Computed values

TiPd2CoSi4 in No. 6 | PET-OMat-S (machine-learned potential) (remark: without LO-TO splitting) | highest Γ-point phonon frequency 417 1/cm
KCN in No. 9, at 0.5 GPa | DD-PBE0 | computed energy band gap 10.0 eV
Fe3Ni7 in No. 12 | PBEsol (remark: without LO-TO splitting) | highest Γ-point phonon frequency 286 1/cm
CsOsF6 in No. 166, uniaxial strain ∥ [1-100]: +1%, transverse dimensions constant | rVV10 | largest local spin magnetic moment μ_spin 2.191 Bohr magnetons
V5MnFe4 in No. 123 | r2SCAN (remark: doubtful) | compression modulus 111 GPa
ordered Zr0.5Ti0.5S2 in No. 10, +1.5% biaxial strain parallel to (100) | M08-SO | computed energy band gap 3.6 eV
TaP in No. 109, +3% biaxial strain parallel to (100) | r2SCAN | computed energy band gap 0.0 eV; vs measured: unstrained TaP (I41md): band gap 0 eV (metallic, no gap)
Ga2InPAs2 in Imm2 | PBEsol | reciprocal of the direction-averaged inverse hole effective mass 0.083 m0
BaCdAg2Te2F2 in No. 99 | r2SCAN | mass density 6.922 g/cm^3 | avg. NN distance rNN 2.712 angstrom | unit-cell parameter a 4.277 angstrom | cell length c 9.950 angstrom | average nearest-neighbor distance at the 4-coordinate Cd site 2.539 angstrom
Nb3TiB2Sn2 in P3m1, on the lattice of Nb3TiC2Sn2 | HISS | average DOS within approximately ±0.2 eV of the Fermi level 0.358 states/eV per atom
Rb3NbO4 in No. 121 | AM05 | average electron effective mass 0.59 m0
VPbO2 in R-3m, spins tetrahedral | LDA (remark: doubtful) | relative energy (FM start = 0) 62.61 meV per V atom
YAlPAs in No. 8 | HSE06 | threshold energy for strong absorption (10 per micrometer) 2.055 eV | optical reflectance for 589 nm light 37.58 % | index of refraction at 589 nm 4.080 | k (589 nm) 0.581 | index of refraction at 193 nm 1.806 | k (193 nm) 2.319
NaAcPb2S4 in No. 67 | PET-OMat-S+D3(BJ) (machine-learned potential) | cell volume per atom 26 Å3/atom
CsHg2AlTe4 in No. 23 | PBEsol (remark: without LO-TO splitting) | highest Γ-point phonon frequency 313 1/cm
NiCuAl in No. 74, at 6 GPa | rVV10 | average DOS within approximately ±0.2 eV of the Fermi level 0.506 states/eV per atom